* VWS₂Te₂ (space group P3m1): r²SCAN+rVV10+SOC calculated E<sub>g</sub> 0.00 eV
* Hf<sub>3</sub>S<sub>2</sub>Se<sub>2</sub>Te<sub>2</sub> (space group C2/m, #12): rVV10 calculated E<sub>g</sub> 0.00 eV
* GaS (space group Pnnm, #58), [100] axis strained uniaxially by +2%: hybrid DFT (HSE06) calculated E<sub>g</sub> 2.54 eV; vs lab value: unstrained GaS (phase not stated): band gap 2.5 eV (indirect, bulk)
* HfZrPb (space group P4/nmm, #129), at the lattice parameters of HfZrSn: hybrid DFT (HSE06) calculated E<sub>g</sub> 0.00 eV
* La<sub>2</sub>EuCaMg<sub>2</sub> (space group I4/mmm, #139): hybrid DFT (HSE06) calculated E<sub>g</sub> 0.00 eV
* CaNi<sub>2</sub>Zn<sub>2</sub> (space group I4/mmm, #139): DFT-PBEsol calculated E<sub>g</sub> 0.00 eV
* wurtzite BeS (space group P6<sub>3</sub>mc, #186), +2% biaxial strain parallel to (0001): hybrid DFT (HSE06) calculated E<sub>g</sub> 4.89 eV; vs lab value: unstrained BeS (F-43m): band gap 5.5 eV
* Yb<sub>2</sub>AgPtSb<sub>2</sub> (space group P-4m2, #115): LAK (remark: 4f levels left out) calculated E<sub>g</sub> 0.00 eV
* Li2TiN2 (space group P-3m1): r²SCAN+D3(BJ)-ATM calculated E<sub>g</sub> 1.18 eV
* CsAcTeSe (space group R3m): RS-DDH calculated E<sub>g</sub> 3.21 eV
* GaB<sub>2</sub>N<sub>2</sub>P (space group I-4m2, #119): DD-r²SCANH calculated E<sub>g</sub> 2.05 eV
* ordered In<sub>0.5</sub>Al<sub>0.5</sub>N (space group P3m1, #156): hybrid DFT (HSE06) calculated E<sub>g</sub> 2.10 eV; vs lab value: In0.5Al0.5N (alloy, wurtzite, P63mc): optical gap 2.56 eV (film, sputtered on sapphire, degenerate n-type 10^20-10^21 cm-3, Burstein-Moss shifted)
* Ca<sub>3</sub>Tl<sub>3</sub>SeS<sub>2</sub>Cl<sub>3</sub> (space group Cm, #8): hybrid DFT (HSE06) calculated E<sub>g</sub> 3.26 eV
* In (space group R-3m, #166): BLYP calculated E<sub>g</sub> 0.00 eV; vs lab value: In (I4/mmm): band gap 0 eV (a metal, no gap)
* ordered MgSe<sub>0.5</sub>Te<sub>0.5</sub> (space group I-42d, #122), -0.75% biaxial strain parallel to (100): hybrid DFT (HSE06) calculated E<sub>g</sub> 3.23 eV
* ordered Si<sub>0.5</sub>Ge<sub>0.1</sub>Sn<sub>0.4</sub> (space group I-4m2, #119), pressure: 4 GPa: OFR2 calculated E<sub>g</sub> 0.35 eV
* BaAs<sub>2</sub>N (space group C2/m, #12): hybrid DFT (HSE06) (remark: doubtful) calculated E<sub>g</sub> 0.34 eV
* Rh2PdZn3 (space group P4/mmm), +1% biaxial strain in the (100) plane: hybrid DFT (HSE06) calculated E<sub>g</sub> 0.00 eV
* Co<sub>2</sub>AlGe<sub>2</sub> (space group P-3m1, #164), at the lattice parameters of Co<sub>2</sub>AlSi<sub>2</sub>: hybrid DFT (HSE06) calculated E<sub>g</sub> 0.00 eV
* Nb3Ru (space group P4/mmm): r²SCAN+SOC calculated E<sub>g</sub> 0.00 eV
* Ti2As2TeSe (space group Imm2): hybrid DFT (HSE06) calculated E<sub>g</sub> 0.00 eV
* GaAlBP<sub>3</sub> (space group P3m1, #156), -0.75% biaxial strain parallel to (0001): hybrid DFT (HSE06) calculated E<sub>g</sub> 1.57 eV
* Ti<sub>2</sub>Sn (space group P6<sub>3</sub>/mmc, #194): rMS-RPBEl calculated E<sub>g</sub> 0.00 eV
* PdNiAuIn (space group Pmmm, #47), -2% biaxial strain parallel to (001): hybrid DFT (HSE06) calculated E<sub>g</sub> 0.00 eV
* anatase-type SnO2 (space group I41/amd): r²SCAN+D3(BJ)-ATM calculated E<sub>g</sub> 2.38 eV; vs lab value: SnO2 (P42/mnm): optical gap 3.63 eV (powder, diffuse reflectance)
* Heusler VRu<sub>2</sub>Si, pressure: 7.5 GPa: r²SCAN+SOC (remark: not the ground state) calculated E<sub>g</sub> 0.00 eV
* wurtzite BP, [11-20] axis strained uniaxially by +2%: r²SCANh calculated E<sub>g</sub> 1.51 eV; vs lab value: unstrained BP (phase not stated): band gap 2.1 eV (indirect, approximate)
* SrHfCu<sub>4</sub>Al<sub>2</sub> (space group P-6m2, #187), at the lattice parameters of CaHfCu<sub>4</sub>Al<sub>2</sub>: hybrid DFT (HSE06) calculated E<sub>g</sub> 0.00 eV
* BaRhSiGe<sub>2</sub> (space group Fmm2, #42): hybrid DFT (HSE06) calculated E<sub>g</sub> 0.00 eV
* Cd<sub>3</sub>NCl<sub>2</sub>I (space group Pm, #6): DD-r²SCANH calculated E<sub>g</sub> 2.62 eV
* SnPb₃STeSe₂ (space group Pmm2), +2% [100] uniaxial strain: AM05 (remark: doubtful: the gap is so narrow that the bands may be crossed or inverted) calculated E<sub>g</sub> 0.02 eV
* Ta<sub>2</sub>WN<sub>3</sub> (space group Amm2, #38): hybrid DFT (HSE06) calculated E<sub>g</sub> 0.00 eV